rhombohedral Ba2La4SO7 in R3m, +1.5% biaxial strain in the (0001) plane / GAM / volume: 22.7 Å³ per atom
LaYZnGa in Imm2 / DFT-PBEsol / volume: 23.8 Å³ per atom
cubic PbHg3Te4 in P-43m / DFT (LDA) / volume: 36.5 Å³ per atom
In2Te in R-3m / DFT (LDA) / volume: 28.6 Å³ per atom
wurtzite-derived zinc silicon nitride / vdW-DF2 / volume: 11.0 Å³ per atom
L12 Pt3Ag in Pm-3m, +0.8% uniaxial strain along [001] / DFT-PBEsol / volume: 15.3 Å³ per atom [experimental value: unstrained Pt3Ag (Pm-3m): volume 14.83 Å³/atom (diffraction)]
WSeTe in C2/m, -2% biaxial strain in the (100) plane / HSE06+D3(BJ) / volume: 21.3 Å³ per atom
trigonal Al3PAs2 in P3m1 / DFT-r2SCAN / volume: 22.0 Å³ per atom
trigonal AlSiP in P3m1 / DFT-r2SCAN / volume: 20.5 Å³ per atom
B19 VPt in Pmma, +1.6% uniaxial strain along [010] / DFT-r2SCAN / volume: 14.1 Å³ per atom [experimental value: unstrained VPt (P4/mmm): volume 14.08 Å³/atom (diffraction)]
cubic Y3InN in Pm-3m, +0.75% biaxial strain in the (001) plane / BEEF-vdW / volume: 22.7 Å³ per atom
monoclinic Sr2CuAgAl4Si2 in C2 / DFT-r2SCAN / volume: 20.1 Å³ per atom
Ba3Sr5Si16 in Pm / PET-OMAD-S (machine-learned potential) / volume: 25.9 Å³ per atom
orthorhombic CdHg2SSe2 in Cmc2_1 / Stillinger-Weber (force field) / volume: 27.0 Å³ per atom
monoclinic BaAg2SiSe3S in Cm / DFT-HSE06 / volume: 25.7 Å³ per atom
orthorhombic Al3GaP2As2 in Amm2 / r²SCAN+D3(BJ) / volume: 21.4 Å³ per atom